Calculated properties

In the lab, Mo4GaS8 (F-43m) shows a volume of 17.77 Å³/atom (diffraction). Within GGA-PBEsol, cubic Mo4GaS8 is found to have an atomic volume of 17 Å^3/atom.